Calculated properties

Formula & Space group & Case & expt. & Theory & Remark & Result \\
\hline
Au3PdCu4Sn4 & Amm2, no. 38 & -0.75% [100] uniaxial strain & - & PBEsol & - & N(E) within ~0.4 eV of EF 0.299 states/eV per atom; uniaxial normal stress (compression negative) -1.058 GPa \\
In3GaNAs3 & Pmm2, no. 25 & - & - & MACE-MPA-0 (machine-learned potential) & - & Debye temperature (elastic) 231.3 K \\
Bi2CdO4 & I4/mmm, no. 139 & external pressure of 4 GPa & - & LDA & - & N(E) within ~0.2 eV of EF 0.068 states/eV per atom \\
anatase TiO2 & I41/amd, no. 141 & +1.5% shear, axes [110] and [001] & unstrained TiO2 (anatase, I41/amd): band gap 3.2 eV (bulk value) & GW (G₀W₀@PBE) & - & computed Eg 3.59 eV \\
Sn4SiGe3N8 & P1, no. 1 & in the unit cell of Zn4SiGe3N8 & - & PBE & - & mean nearest-neighbor separation 1.910 Å; average distance from the Sn site to its 4 nearest neighbors 2.218 Å \\
GeC3O8 & C2, no. 5 & - & - & r2SCAN & - & a 5.919 Å; lattice parameter b 5.906 Å; cell parameter along the c axis 6.081 Å; mass density 3.697 g/cc; mean nearest-neighbor separation 1.405 Å; angle between the a and c axes of the conventional cell 90.09 ° \\
BaTi2HfO6 & P4/mmm, no. 123 & external pressure of 8 GPa & - & PBEsol & - & N(E) within ~0.2 eV of EF 0.438 states/eV per atom \\
Ti6GaPb & P-6m2, no. 187 & - & - & r2SCAN & - & computed Eg 0.00 eV \\
CuAu-ordered CuInS2 & P-4m2, no. 115 & -2% [100] uniaxial strain & unstrained CuInS2 (I-42d): volume 21.20 Å³/atom (diffraction) & r2SCAN & - & atomic volume 21.1 A^3/atom \\
PtAgCuAl & Pmmm & +0.8% uniaxial strain along [010] & - & PBEsol & - & N(E) within ~0.2 eV of EF 0.375 states/eV per atom; Fermi-surface average of vF 7.023 10⁵ m/s; strain energy 0.098 meV per atom; uniaxial normal stress (compression negative) 0.312 GPa \\
BaSr3Al2Nb2O12 & I4mm & - & - & r2SCAN & - & formation enthalpy -3.22 eV per atom \\
zinc-blende Sn0.5Si0.5 & - & -4.5% (111) biaxial strain, out-of-plane dimension fixed & - & GFN1-xTB (tight binding) & without LO-TO splitting & maximum zone-center phonon frequency (no LO-TO splitting) 411 cm⁻¹ \\
Rb3FeAs2O8 & C2/m, no. 12 & - & - & PBE+U & - & formation enthalpy -1.91 eV per atom \\
WMoSTe2Se & Pmn21, no. 31 & +3.6% (010) biaxial strain, out-of-plane dimension fixed & - & PBE+D3(BJ) & - & mean nearest-neighbor separation 2.571 Å; shortest bond length from Mo to its first coordination sphere 2.433 Å; distance from molybdenum to the furthest atom in its first coordination sphere 2.744 Å \\
LiCaSb & P4/nmm, no. 129 & +1% (001) biaxial strain & - & PBE & - & computed lowest direct bandgap 0.818 eV \\
MoAs2 & Pa-3, no. 205 & - & MoAs2 (C2): volume 16.77 Å³/atom (diffraction) & PBEsol & - & atomic volume 19.7 A^3/atom \\
PtPd5Si3 & Amm2, no. 38 & +1.5% [001] uniaxial strain & - & PBE & - & a 3.556 Å; lattice parameter b 11.13 Å; cell parameter along the c axis 6.625 Å; mass density 10.28 g/cc; mean nearest-neighbor separation 2.475 Å; shortest bond length from Pt to its first coordination sphere 2.408 Å \\
fluorite IrO2 & Fm-3m & - & - & LAK & - & N(E) within ~0.2 eV of EF 0.446 states/eV per atom; Fermi-surface average of vF 4.670 10⁵ m/s \\
ScZnAlO4 & R3m, no. 160 & +2% (0001) biaxial strain & - & PBEsol & - & computed lowest direct bandgap 3.157 eV \\
ZrSiC2 & P3m1, no. 156 & +3% axial strain along [1-100] at fixed cross-section & - & PET-MAD-S 1.6 (machine-learned potential) & - & strain energy 10.76 meV per atom; uniaxial normal stress (compression negative) 8.278 GPa \\
MnS & P4/nmm & at 2 GPa & MnS (α, Fm-3m) at ambient pressure: ordered moment 5 μB (for Mn, 4.2 K) & LDA & - & N(E) within ~0.2 eV of EF 0.829 states/eV per atom; Fermi-surface average of vF 2.533 10⁵ m/s; spin polarization ratio near the Fermi energy -23.51 %; maximum local spin moment 1.108 Bohr magnetons \\
ordered Ge0.875Si0.125 & P3m1, no. 156 & +2% (0001) biaxial strain & - & PBE & - & strain energy 8.044 meV per atom; average in-plane stress (σxx + σyy)/2 (tensile > 0) 2.667 GPa \\
ordered Sn0.125Ge0.875 & Pmm2, no. 25 & -0.8% (001) biaxial strain & - & PBE & - & atomic volume 25.1 A^3/atom \\
TiAgGa2 & P4/mmm, no. 123 & - & - & PET-OMat-S (machine-learned potential) & - & formation enthalpy -0.28 eV per atom \\
K4CrPtF12 & R-3m, no. 166 & - & - & r2SCAN & - & magnetic moment 0.11 μB/atom \\
HgZnSeTe & P3m1, no. 156 & +3% (11-20) biaxial strain, out-of-plane dimension fixed & - & Stillinger-Weber (force field) & - & strain energy 18.82 meV per atom; average in-plane stress (σxx + σyy)/2 (tensile > 0) 3.400 GPa \\
CrI3 & - & two-dimensional crystal & - & HSEsol & - & VBM depth below vacuum 6.36 eV \\
ilmenite-type MgGeO3 & - & - & volume 9.67 Å³/atom (diffraction) & rigid-ion Morse (force field) & - & atomic volume 9.9 A^3/atom \\
NiCrO4 & Cmcm, no. 63 & - & volume 11.51 Å³/atom (diffraction) & MACE-MPA-0 (machine-learned potential) & - & atomic volume 12.3 A^3/atom \\
diamond cubic Si & Fd-3m & - & density 2.33 g/cm³ (cubic, 298 K), a = 5.42 Å (cubic) & PBEsol & - & mass density 2.317 g/cc; mean nearest-neighbor separation 2.356 Å; a 5.440 Å; average distance from the Si site to its 4 nearest neighbors 2.356 Å \\
BiSbSe2Te & R3m, no. 160 & +2.4% (0001) biaxial strain & - & PBE+D3(BJ) & - & strain energy 7.606 meV per atom; average in-plane stress (σxx + σyy)/2 (tensile > 0) 1.720 GPa \\
Ga2AlPAs2 & P3m1, no. 156 & +1.5% (11-20) biaxial strain & - & PBEsol & - & computed lowest direct bandgap 0.759 eV \\